Calculated properties

[MACE-MPA-0+D3(BJ) (machine-learned potential)] Bi₄O₇ [P1̄, triclinic]: average volume per atom = 16 Å3/atom; vs experiment: volume = 15.47 Å³/atom (diffraction)
[PBEsol] InGaAl₂B₂As₆ [Pm, monoclinic]: average volume per atom = 20 Å3/atom
[PBEsol] VSn₂O₆ [C2/m, monoclinic]: average volume per atom = 12 Å3/atom
[PBEsol] Sc₃FeAg₂ [Cmmm, orthorhombic]: average volume per atom = 18 Å3/atom
[PET-OMat-S (machine-learned potential)] Cd₄Hg₂SeSTe₄ [C222, orthorhombic]: average volume per atom = 34 Å3/atom
[rev-vdW-DF2] YZnPS [R3̄m, rhombohedral]: average volume per atom = 22 Å3/atom
[PBEsol] Ag5Al6 [C2/m]: average volume per atom = 16 Å3/atom
[PBEsol] Ca₂Hf₃O₈ [C2/m, monoclinic]: average volume per atom = 14 Å3/atom
[BEEF-vdW] YAgSn2S4 [P2/m]: average volume per atom = 24 Å3/atom
[SevenNet-0 (machine-learned potential)] Rb2CaZn2S4 [C2/m]: average volume per atom = 26 Å3/atom
[SevenNet-0+D3(BJ) (machine-learned potential)] S [C2/c]: average volume per atom = 26 Å3/atom; vs experiment: volume = 25.31 Å³/atom (163 K, diffraction)
[HSE06+D3] Be₆SeS₅ [P31m, trigonal]: average volume per atom = 16 Å3/atom
[PBEsol] Au₂GaTe₃ [Cc, monoclinic]: average volume per atom = 29 Å3/atom
[PBEsol] Ru₃Co₂Al₅ [P2/m, monoclinic]: average volume per atom = 12 Å3/atom
[PBEsol] Pb₆STe₅ [C2/m, monoclinic]: average volume per atom = 32 Å3/atom
[PET-OMat-S (machine-learned potential)] MgTbNi [Cmcm]: average volume per atom = 21 Å3/atom
[PET-OMat-S (machine-learned potential)] NbV₄Fe₅ [P4/mmm, tetragonal]: average volume per atom = 12 Å3/atom
[r2SCAN] Sc4IrRh3Pt4Zn4 [P-43m]: average volume per atom = 15 Å3/atom
[r2SCAN+rVV10] MgRuNiAl [F4̄3m, cubic]: average volume per atom = 13 Å3/atom
[MACE-MPA-0 (machine-learned potential)] ScU3Re8 [P3m1]: average volume per atom = 18 Å3/atom
[PET-OMat-S (machine-learned potential)] Ti₃AsSe₃ [P6₃/m, hexagonal]: average volume per atom = 22 Å3/atom
[r2SCAN] VCr₇ [I4/mmm, tetragonal]: average volume per atom = 12 Å3/atom
[HSE06] ScAgCrWO8 [I-4m2]: average volume per atom = 13 Å3/atom
[PBEsol] Y₈O₃N₃ [C222, orthorhombic] (remark: doubtful: it relaxed to a cell whose proportions differ from the given one's by over 8%): average volume per atom = 16 Å3/atom